First-principles data

1. NiIn₄ (space group Pm3̄m, cubic): r2SCAN-L volume 25.0 Å^3/atom
2. PbZn₃O₄ (space group P4̄m2, tetragonal): vdW-DF2 volume 15.2 Å^3/atom
3. ordered Zn₀.₈Hg₀.₂O (space group I4/m, tetragonal): HSE06 volume 10.7 Å^3/atom
4. Be₃HgS₂Se₂ (space group Fmm2, orthorhombic): PBEsol volume 17.8 Å^3/atom
5. tetragonal perovskite strontium zirconium trioxide: r2SCAN+D3(BJ)-ATM volume 13.8 Å^3/atom; vs experiment: SrZrO3 (Pnma): volume 13.79 Å³/atom (diffraction)
6. GeSi₂ (space group I4̄m2, tetragonal), -1.2% uniaxial strain along [001]: PET-OMAD-S (machine-learned potential) volume 20.7 Å^3/atom
7. C₃Si₇ (space group R3m, rhombohedral): MACE-MPA-0 (machine-learned potential) volume 13.2 Å^3/atom
8. In4Al2PSb5 (space group P3m1), -1.5% biaxial strain in the (0001) plane: r2SCAN+SOC volume 30.9 Å^3/atom
9. TaNb2Mo3 (space group P2/m): PBEsol volume 16.3 Å^3/atom
10. Heusler Ni₂ZnGe: rev-vdW-DF2 volume 12.1 Å^3/atom
11. CsK₂TlCl₄ (space group P2/m, monoclinic), +0.8% biaxial strain in the (001) plane: MACE-MPA-0 (machine-learned potential) volume 36.2 Å^3/atom
12. Pt (space group Fm-3m), +3% uniaxial strain along [001]: HSE06 volume 15.2 Å^3/atom; vs experiment: unstrained Pt (Fm-3m): volume 15.09 Å³/atom (diffraction)
13. Ti₃Ta₂NbW₃Al₃ (space group Imm2, orthorhombic): SevenNet-0 (machine-learned potential) volume 16.5 Å^3/atom
14. CoGa2S4 (space group I-4): PBEsol volume 19.8 Å^3/atom
15. ordered In₀.₂Al₀.₈As₀.₄P₀.₆ (space group R3m, rhombohedral): GFN1-xTB (tight binding) volume 22.3 Å^3/atom
16. GeZrSnO₆ (space group Cm, monoclinic): r2SCAN volume 12.2 Å^3/atom
17. LiNbRhTl (space group F-43m): PBE0 volume 15.8 Å^3/atom
18. MoPt2Ag (space group P4/mmm): MACE-MPA-0 (machine-learned potential) volume 16.1 Å^3/atom
19. ordered AgHgScTe₀.₅S₂.₅ (space group P1, triclinic): r2SCAN volume 26.1 Å^3/atom
20. Ti3Sn (space group P4/mmm): r2SCAN volume 17.9 Å^3/atom
21. HfPtS₂Se₂ (space group P3̄m1, trigonal): rVV10 volume 22.9 Å^3/atom
22. Hf₃TiCN₃ (space group P3m1, trigonal): r2SCAN volume 11.3 Å^3/atom
23. In4N3Sb (space group R3m): PET-OMat-S (machine-learned potential) volume 19.9 Å^3/atom
24. ordered Mg₂.₅Cd₀.₅Pt₂Au (space group I4/mmm, tetragonal): HSEsol volume 16.0 Å^3/atom
25. Pd₄Ni (space group I4/mmm, tetragonal), +2% uniaxial strain along [110]: MEAM (force field) volume 14.1 Å^3/atom
26. Cs₂KCoH₆ (space group Fm3̄m, cubic): r2SCAN+rVV10 volume 15.8 Å^3/atom
27. Na₂La₄Ta₂S₁₁O (space group P1, triclinic), at 1.5 GPa: r2SCAN volume 22.2 Å^3/atom
28. Li₂HgSnSeTe₃ (space group Cm, monoclinic), +2.4% uniaxial strain along [010]: PET-OMat-S (machine-learned potential) volume 32.2 Å^3/atom
29. Cd₄SnS₅ (space group I4/mmm, tetragonal): HSE06 volume 21.1 Å^3/atom
30. InSiS3 (space group P-31m), -1% biaxial strain in the (0001) plane: LDA volume 20.5 Å^3/atom
31. In₇P₅As₂ (space group R3m, rhombohedral): PBEsol volume 26.2 Å^3/atom
32. ordered Rb₀.₅Na₀.₅H (space group Amm2, orthorhombic): SevenNet-l3i5 (machine-learned potential) volume 21.7 Å^3/atom